Simulation summary

DFT-HSE06 predicts that CsFeO2 in Pnma has a computed direct band gap of 4.82 eV, a density of 4.87 g/cm³ and a ΔE vs. competing phases of -121 meV per atom.
DFT-HSE06 gives Cs6LiTl5Sn7 in P1 a computed direct band gap of 1.19 eV and a computed band gap including spin-orbit coupling of 1.13 eV.
DFT-HSE06 gives NaScGaZr2N5 in R3m a computed direct band gap of 2.54 eV and a computed band gap including spin-orbit coupling of 1.99 eV.
DFT-HSE06 predicts that Cs2SnI4 in Cmce has a computed direct band gap of 1.32 eV and a computed band gap including spin-orbit coupling of 1.12 eV.
DFT-HSE06 gives TaNb2O8 in C2/m a computed direct band gap of 4.23 eV.
DFT-HSE06 predicts that Si2O3NH in P21 has a computed direct band gap of 6.59 eV.
DFT-HSE06 predicts that SrCoN in Cmcm has a computed direct band gap of 0.65 eV.
DFT-HSE06 gives NaPbSmO4 in P4122 (remark: 4f levels left out) a computed direct band gap of 3.11 eV and a computed band gap including spin-orbit coupling of 3.00 eV.
DFT-HSE06 predicts that RbNaO in P4/nmm has a computed direct band gap of 3.80 eV.
r2SCAN+U gives ZnFeO2 in Amm2 a computed direct band gap of 0.55 eV.
r2SCAN+rVV10 gives FeTa2S6 in P-1 (no spin) a computed direct band gap of 0.40 eV.
DFT-r2SCAN predicts that Nb2MoO6 in P21/m has a computed direct band gap of 0.46 eV.
DFT-HSE06 predicts that ZnSnP2 in P-4m2 has a computed direct band gap of 1.35 eV and a computed band gap including spin-orbit coupling of 1.27 eV. In experiments on ZnSnP2 (chalcopyrite, I-42d), the band gap is 1.45 eV (300 K, direct, undoped).
DFT-HSE06 predicts that InReO4 in I41md has a computed direct band gap of 0.60 eV.
DFT-HSE06 predicts that BaY2Mo4O16 in C2/c has a computed direct band gap of 4.71 eV.
DFT-HSE06 gives KMnSb in P4/nmm a computed direct band gap of 1.77 eV.
DFT-HSE06 predicts that BiRu3O9 in P3c1 has a computed direct band gap of 1.40 eV.
r2SCAN+rVV10 predicts that CuAuO(SeO3) in P-1 has a computed direct band gap of 1.00 eV.
DFT-HSE06 gives BeAlO(PO4) in Pnma a computed direct band gap of 8.12 eV, a density of 3.23 g/cm³ and a ΔE vs. competing phases of 60 meV per atom.
DFT-r2SCAN predicts that BaTe in Cmcm has a computed direct band gap of 1.70 eV.
DFT-HSE06 predicts that hollandite-type MnO2 has a computed direct band gap of 3.15 eV and a density of 4.34 g/cm³. Experimentally, it has a density of 4.21 g/cm³ (α). Experimentally, MnO2 (P42/mnm) has a band gap of 0.26 eV (powder).
DFT-HSE06 predicts that Co3B7O13Br in Cc has a computed direct band gap of 4.64 eV.
DFT-HSE06 predicts that CoBrF in Pmn21 has a computed direct band gap of 3.36 eV.
DFT-HSE06 predicts that Be4Ni3Al5O16 in P1 has a computed direct band gap of 2.37 eV, a density of 4.32 g/cm³ and a ΔE vs. competing phases of 57 meV per atom.
r2SCAN+U gives grattarolaite (Fe3O3(PO4)) in R3m a computed direct band gap of 2.76 eV.
DFT-HSE06 gives BaCdO2 in I-42d a computed direct band gap of 2.91 eV.
r2SCANh gives CoFeO3 in R3c a computed direct band gap of 2.74 eV and a density of 5.89 g/cm³.
DFT-HSE06 predicts that ScBe4C2N in R3m has a computed direct band gap of 2.17 eV.
DFT-HSE06 predicts that Y4Zr4O5N4I6 in Immm has a computed direct band gap of 2.53 eV and a computed band gap including spin-orbit coupling of 2.27 eV.
DFT-HSE06 gives Hg3IrO6 in R-3c a computed direct band gap of 1.61 eV.
r2SCAN+U+rVV10 gives MnF3 in P6/m a computed direct band gap of 1.82 eV.
DFT-HSE06 gives SrB4O7 in Pmn21 a computed direct band gap of 9.56 eV and a density of 4.02 g/cm³. Experimentally, SrB4O7 (Pmn21) has a density of 4.01 g/cm³ (orthorhombic, single crystal).